Cs3Cd2PbF9 in P-3m1 by r²SCAN => theoretical band-gap energy 3.85 eV
AuAsO3 in No. 15 by HSE06@PBE => theoretical band-gap energy 2.44 eV
WSSe in No. 164, freestanding sheet, 2 layers by LDA => theoretical band-gap energy 1.03 eV [measured: WSSe (P3m1): optical gap = 1.89 eV (film, 1 layer, 4 K, reflectance contrast and photoluminescence)]
V4GaS8 in No. 216, (001) face, 4.8 Å film by PBEsol (remark: doubtful: the gap is so narrow that the bands may be crossed or inverted) => theoretical band-gap energy 0.04 eV [measured: bulk V4GaS8 (cubic lacunar spinel, F-43m): band gap = 0.26 eV (single crystal, 300 K, infrared reflectivity)]
Mg2ZnO3 in No. 71 by HSE06 => theoretical band-gap energy 4.47 eV
chromium trichloride (CrCl3) in No. 12, freestanding sheet, 1 layer by HSE06 => theoretical band-gap energy 4.03 eV [measured: CrCl3 (C2/m): band gap = 2.68 eV (film, 1 layer, 4.3 K, scanning tunnelling spectroscopy)]
trirutile magnesium tantalate, (001) face, 13.8 Å film by PBE0@PBE => theoretical band-gap energy 5.40 eV [measured: bulk MgTa2O6 (P42/mnm): band gap = 4.28 eV (absorption edge in optical transmission)]
monoclinic gallia by PBE0@PBE => theoretical band-gap energy 4.40 eV [measured: band gap = 4.85 eV (beta, monoclinic)]
4H-gallium(II) selenide by HSE06@PBE => theoretical band-gap energy 1.54 eV [measured: GaSe (P63mc): band gap = 2.3 eV (film, 3 layers, 77 K, scanning tunnelling spectroscopy)]
CoRu in No. 123 by PBE => theoretical band-gap energy 0.00 eV
magnesium metagermanate (MgGeO3) in No. 12 by LDA => theoretical band-gap energy 2.33 eV [measured: MgGeO3 (Pbca): optical gap = 5.68 eV (polycrystal, 295 K, diffuse reflectance)]
ordered Ga0.2Al0.8P0.8As0.2 in No. 160, (11-20) face, 5.8 Å film by LDA => theoretical band-gap energy 0.40 eV